Computed values

[HSE06 with spin-orbit coupling] Tl2Ag2TiS4 (I-42m, no. 121): theoretical bandgap energy = 2.43 eV
[r2SCAN] MgAuSb (F-43m, no. 216): ΔE_f = -0.48 eV/atom
[r2SCAN] SrAu4Cd2 (I4/mmm, no. 139), (321) slab: specific surface energy = 0.81 J/m2
[r2SCAN] In17Al6SbO36 (P1, no. 1): volume = 11.9 A^3/atom
[r2SCAN+rVV10] Mg2ZnO3 (P-3m1, no. 164), (10-12) slab: specific surface energy = 1.19 J/m2
[r2SCAN] BaVN2 (Cmce, no. 64), neutral nitrogen vacancy, N-rich chemical potentials: defect formation enthalpy ΔH_f = 3.55 eV
[r2SCAN] B20 CoSi, interstitial phosphorus atom: effective volume of one added phosphorus atom = 19.7 Å^3, change in total magnetic moment of the cell on adding one P atom = 0.00 μB
[HSE06 with spin-orbit coupling where it matters, over all directions] Mg2SiO4 (Fd-3m): average electron effective mass = 0.41 m_0
[r2SCAN] Fe2VSi (Fm-3m, no. 225): largest local moment = 1.45 μB, saturation magnetization = 0.00 T, absolute DOS spin polarization at E_F = 0.00 %
[r2SCAN] BaPb(BO3)2 (R-3), (10-14) surface: ionization energy = 6.04 eV
[r2SCAN] Cu4TiTe4 (I-42m, no. 121): volume = 23.8 A^3/atom
[r2SCAN] Lu8CuGe3O20 (P1, no. 1): compression modulus = 94 GPa
[r2SCAN] DyHf4O2N4 (Cmcm): volumetric mass density = 11.89 g/cc, decomposition energy (negative if stable) = 302 meV/atom, N(E_F) = 0.26 per eV per atom
[RPBE] ZrVGe (I4/mmm), (001) surface: energy of hydrogen adsorption with the revised Perdew–Burke–Ernzerhof (RPBE) functional = -0.41 eV
[HSE06] Zr2MoO6 (P-1) (remark: the magnetic order is undecided): magnetization M = 0.00 Bohr magnetons per atom
[r2SCAN+rVV10] LiBeBO3 (P21/c, no. 14): volume = 8.1 A^3/atom; vs experiment: LiBeBO3 (P-1): volume 8.54 Å³/atom (293 K, diffraction)
[RPBE] CuGeSiP3 (Cm, no. 8), (010) slab: energy of oxygen adsorption with the revised Perdew–Burke–Ernzerhof (RPBE) functional = 0.22 eV, ΔE_CO* (RPBE) = -0.38 eV, E_ads(O) − E_ads(CO) (RPBE) = 0.60 eV
[r2SCAN+rVV10] C54 TiGe2 (Fddd): modulus of elasticity in shear = 95 GPa, Young's modulus = 228 GPa
[r2SCAN+rVV10] alpha-LiMgP, (110) slab: specific surface energy = 0.95 J/m2
[HSE06] Ba8Zr3Sb4O24 (I4/mmm, no. 139): HSE06 Fermi surface complexity factor for electrons = 1.1, effective mass m* of electrons along the axis of smallest mass from the HSE06 hybrid functional = 0.46 m_0, HSE06 electron effective mass along the heaviest direction = 1.16 m_0, minimum same-k energy spacing from the lowest conduction band to the next near the conduction band minimum in HSE06 = 0.57 eV, assured N_v*K* for electrons (HSE06) = 1.1, assured electron density-of-states effective mass (HSE06) = 0.62 m_0
[HSE06] chalcopyrite AgGaSe2: theoretical bandgap energy = 1.40 eV; vs experiment: band gap 1.83 eV (chalcopyrite, 300 K)
[r2SCAN+rVV10] Ba3Hf2Se7 (I4/mmm, no. 139): modulus of elasticity in shear = 29 GPa, Young's modulus = 75 GPa
[rev-vdW-DF2] alpha-GeSe (Pnma, no. 62): magnetization M = 0.00 Bohr magnetons per atom
[r2SCAN] Sr5Ge2N6 (P212121, no. 19): volumetric mass density = 4.93 g/cc, decomposition energy (negative if stable) = 16 meV/atom, cohesive energy E_c = 4.29 eV/atom